We ran HSE06@PBE on WMoTe4 (C2/m) and found that its calculated minimum direct band gap is 1.417 eV.

When GaAl2PAs2 (P3m1) (ε = +1.5% along [0001], all other strain components zero) is calculated with HSE06@PBE, the calculated minimum direct band gap is 1.918 eV.

When PbGa2O4 (Cc) ((001)-plane biaxial strain: +1.5%, cell clamped out of plane) is calculated with PBE0@PBE, the calculated minimum direct band gap is 5.640 eV.

When Ba2ZrTiO6 (Amm2) is calculated with MS2, the calculated minimum direct band gap is 3.466 eV.

We ran optB88-vdW on TiSiC2 (P3m1) and found that its calculated minimum direct band gap is 1.403 eV.

We ran r2SCAN0 on Y3InN4 (R-3m) (uniaxial strain ε = -2.4% along [0001]) and found that its calculated minimum direct band gap is 3.557 eV.

When Zn2SnSiO6 (R3) (+2% equibiaxial strain in (0001)) is calculated with GGA-PBE, the calculated minimum direct band gap is 1.952 eV.

We ran r2SCAN+D3(BJ) on Se (selenium) (P3_121) (ε = +2% along [11-20], all other strain components zero) (remark: doubtful: it relaxed to a cell whose proportions differ from the given one's by over 8%) and found that its calculated minimum direct band gap is 1.283 eV. When unstrained Se (P3221) is measured, the smallest direct gap is 1.95 eV (at an unstated temperature).